First-principles data

Pb₂SnZnTe₄ [Pm, monoclinic] / MS2 / volume 36.4 Å³/atom
TiGeO4 [I-4m2], -1.2% biaxial strain in the (001) plane / GGA-PBEsol / volume 11.0 Å³/atom
In₂NAs [P4̄m2, tetragonal], (001) in-plane biaxial strain of -0.8% / PET-OMAD-S (machine-learned potential) / volume 21.1 Å³/atom
β-sodium azide / GGA-PBEsol / volume 14.6 Å³/atom
YGa2AlN4 [Pm] / rMS-RPBEl / volume 12.9 Å³/atom
dinickel germanide [Pmmn, orthorhombic] / r2SCAN+rVV10 / volume 11.6 Å³/atom
tin monosulfide [P3m1, trigonal] / rev-vdW-DF2 (remark: doubtful: it relaxed to a cell whose proportions differ from the given one's by over 8%) / volume 27.2 Å³/atom; vs experimental value: SnS (Pnma): volume = 24.31 Å³/atom (diffraction)
ScV₂N [Cmmm, orthorhombic] / HSE06 / volume 12.9 Å³/atom